Simulation summary

SnS2 (R-3m)
functional: r2SCAN+rVV10
gap slope with pressure: -126 meV/GPa
computed gap slope with log volume: 3.10 eV
computed least direct gap slope with log volume: 1.02 eV
hydrostatic bulk modulus: 24.7 GPa
lab value: SnS2 (P-3m1): bulk modulus 27.9 GPa

C4H6CdClN2O4P (P-1)
functional: r2SCAN+rVV10
gap slope with pressure: -63.6 meV/GPa
computed gap slope with log volume: 1.51 eV
hydrostatic bulk modulus: 23.8 GPa

Tl2MnAs2S5 (Cmce)
functional: DFT (r2SCAN)
gap slope with pressure: -63.3 meV/GPa
computed gap slope with log volume: 1.26 eV
computed least direct gap slope with log volume: 1.71 eV
log moment slope with log volume: 0.06
hydrostatic bulk modulus: 19.9 GPa

Nb2Ir2InBi (I-42d)
functional: DFT (r2SCAN)
gap slope with pressure: 0.1 meV/GPa
computed gap slope with log volume: -0.02 eV
computed least direct gap slope with log volume: -0.02 eV
hydrostatic bulk modulus: 172 GPa

BaSrMnTe3 (Cmcm)
functional: r2SCAN+rVV10
gap slope with pressure: -107 meV/GPa
computed gap slope with log volume: 2.86 eV
computed least direct gap slope with log volume: 1.19 eV
log moment slope with log volume: 0.05
hydrostatic bulk modulus: 26.7 GPa

Sr3TiO5 (I4/mcm)
functional: DFT (r2SCAN)
gap slope with pressure: -25.2 meV/GPa
computed gap slope with log volume: 2.09 eV
computed least direct gap slope with log volume: 1.87 eV
hydrostatic bulk modulus: 82.9 GPa

Ag4HfSe4 (I-42m)
functional: r2SCAN+rVV10
gap slope with pressure: 32.9 meV/GPa
computed gap slope with log volume: -1.58 eV
computed least direct gap slope with log volume: -1.29 eV
hydrostatic bulk modulus: 48.1 GPa

C9H7BrCuN3O2 (P-1)
functional: r2SCAN+rVV10
gap slope with pressure: -59.6 meV/GPa
computed gap slope with log volume: 0.97 eV
computed least direct gap slope with log volume: 0.97 eV
hydrostatic bulk modulus: 16.2 GPa

SrFe2(PO4)2 (P21/c)
functional: r2SCAN+U
gap slope with pressure: -18.2 meV/GPa
computed gap slope with log volume: 1.50 eV
computed least direct gap slope with log volume: 1.46 eV
log moment slope with log volume: 0.02
hydrostatic bulk modulus: 82.3 GPa

Fe3(SO4)4·2H2O (P21/c)
functional: r2SCAN+U
gap slope with pressure: -0.1 meV/GPa
computed gap slope with log volume: 0.00 eV
computed least direct gap slope with log volume: 0.00 eV
log moment slope with log volume: 0.01
hydrostatic bulk modulus: 54.1 GPa

BaPt(PO4)2 (C2/m)
functional: DFT (r2SCAN)
gap slope with pressure: 23.8 meV/GPa
computed gap slope with log volume: -1.55 eV
computed least direct gap slope with log volume: -1.04 eV
hydrostatic bulk modulus: 65.1 GPa

RbCeMnSe3 (Cmcm)
functional: r2SCAN+rVV10
gap slope with pressure: -86.8 meV/GPa
computed gap slope with log volume: 1.99 eV
computed least direct gap slope with log volume: 1.97 eV
log moment slope with log volume: 0.06
hydrostatic bulk modulus: 23.0 GPa

Al3RhS6 (R-3)
functional: DFT (r2SCAN)
gap slope with pressure: 9.6 meV/GPa
computed gap slope with log volume: -0.83 eV
computed least direct gap slope with log volume: -0.77 eV
hydrostatic bulk modulus: 86.8 GPa

Ca2ScGaS5 (Cmc21)
functional: DFT (r2SCAN)
gap slope with pressure: -34.6 meV/GPa
computed gap slope with log volume: 1.86 eV
computed least direct gap slope with log volume: 1.67 eV
hydrostatic bulk modulus: 53.8 GPa

Y4Ga2O9 (P21/c)
functional: DFT (r2SCAN)
gap slope with pressure: 28.1 meV/GPa
computed gap slope with log volume: -3.46 eV
computed least direct gap slope with log volume: -3.46 eV
hydrostatic bulk modulus: 123 GPa

pyrochlore Tb2Ti2O7
functional: DFT (r2SCAN)
remark: 4f levels left out
gap slope with pressure: 13.3 meV/GPa
computed gap slope with log volume: -2.76 eV
computed least direct gap slope with log volume: -2.19 eV
hydrostatic bulk modulus: 207 GPa
lab value: bulk modulus 206.3 GPa (single crystal, 300 K, resonant ultrasound spectroscopy)

Y3BeCrS7 (P63)
functional: DFT (r2SCAN)
gap slope with pressure: -50.1 meV/GPa
computed gap slope with log volume: 2.92 eV
computed least direct gap slope with log volume: 3.00 eV
log moment slope with log volume: 0.19
hydrostatic bulk modulus: 58.2 GPa

ordered Hg0.5Zn0.5S (R3m)
functional: DFT (r2SCAN)
gap slope with pressure: 31.0 meV/GPa
computed gap slope with log volume: -2.03 eV
computed least direct gap slope with log volume: -2.03 eV
hydrostatic bulk modulus: 65.6 GPa

Ca2InTaO6 (C2/m)
functional: DFT (r2SCAN)
gap slope with pressure: 32.8 meV/GPa
computed gap slope with log volume: -5.47 eV
computed least direct gap slope with log volume: -6.12 eV
hydrostatic bulk modulus: 167 GPa

Cs6Fe2O5 (Cm)
functional: r2SCAN+U+rVV10
gap slope with pressure: 126 meV/GPa
computed gap slope with log volume: -4.02 eV
computed least direct gap slope with log volume: -3.98 eV
log moment slope with log volume: 0.12
hydrostatic bulk modulus: 32.0 GPa

C8H4Br2O2 (C2/c)
functional: r2SCAN+rVV10
gap slope with pressure: -157 meV/GPa
computed gap slope with log volume: 1.97 eV
computed least direct gap slope with log volume: -0.08 eV
hydrostatic bulk modulus: 12.5 GPa

RbF4 (P1)
functional: DFT (r2SCAN)
gap slope with pressure: -68.7 meV/GPa
computed gap slope with log volume: 0.99 eV
computed least direct gap slope with log volume: 0.94 eV
hydrostatic bulk modulus: 14.4 GPa

BaSrAuSb (F-43m)
functional: r2SCAN+rVV10
gap slope with pressure: -23.8 meV/GPa
computed gap slope with log volume: 0.94 eV
computed least direct gap slope with log volume: 0.77 eV
hydrostatic bulk modulus: 39.5 GPa

MgSc2Te4 (Fd-3m)
functional: r2SCAN+rVV10
gap slope with pressure: -37.5 meV/GPa
computed gap slope with log volume: 1.84 eV
computed least direct gap slope with log volume: 1.84 eV
hydrostatic bulk modulus: 49.1 GPa